Simulation summary

compound, symmetry, system, theory, cell volume per atom [A^3/atom], expt.
tetragonal In1 Ir1 Na2 S4, "P4122, no. 91", -, r²SCAN, 19, -
tetragonal B1 Ta1 W2, "I41/amd, no. 141", -, r²SCAN, 14, -
berlinite (AlPO4), "P3121, no. 152", -, r²SCAN, 13, volume = 12.86 Å³/atom (diffraction)
rhombohedral C1 I2 Zr2, "R-3m, no. 166", -, r2SCAN+D4, 23, -
monoclinic Ba1 Cr5 S8, "C2/m, no. 12", -, r²SCAN, 18, -
orthorhombic As1 Mg1 P1 Sn1, "I212121, no. 24", -, HSEsol, 26, -
tetragonal Na5(BrO3)4F·2H2O, "I4, no. 79", -, r2SCAN+rVV10, 15, -
NaAu, Fm-3m, -, r²SCAN, 26, -
orthorhombic Au2 Sb1 Sn1, "Pmmn, no. 59", -, r²SCAN, 23, -
LiAlGe2As4, I-4, -, r2SCAN+rVV10, 22, -
rhombohedral B4 F34 Ge1 Mg3 Sb4, "R-3, no. 148", -, r2SCAN+rVV10, 12, -
monoclinic Al1 B1 Ge1 O6 Sr1, "P21/c, no. 14", -, r²SCAN, 10, -
Zn9Ga4Te11, Pm, -, r2SCAN+rVV10, 28, -
LiSr4CeCd4As7, R3m, -, r²SCAN, 26, -
Ac2CuSbTe2Se3, Pnma, -, r²SCAN, 29, -
W14O37N, Pmmm, no spin, r²SCAN, 13, -
orthorhombic Ba2 Cd1 Se3, "Pnma, no. 62", -, r2SCAN+rVV10, 31, volume = 30.79 Å³/atom (diffraction)
trigonal B4 Mo1 S1 Se11 W3, "P-3m1, no. 164", -, r2SCAN+rVV10, 19, -
trigonal Sb1 Te1, "P-3m1, no. 164", -, rev-vdW-DF2, 32, -
Ga5Sb4P, I-4, -, r²SCAN, 27, -
rhombohedral B2 C1 V2, "R-3m, no. 166", -, PBEsol, 8, -
orthorhombic Cu1 O4 Rh1 Ru1, "Imma, no. 74", -, r²SCAN, 11, -
orthorhombic Al4 Cu1 Si1 W2, "Pmm2, no. 25", -, r²SCAN, 14, -
tetragonal Cd1 Os5 Ti6, "P4/mmm, no. 123", -, PBEsol, 15, -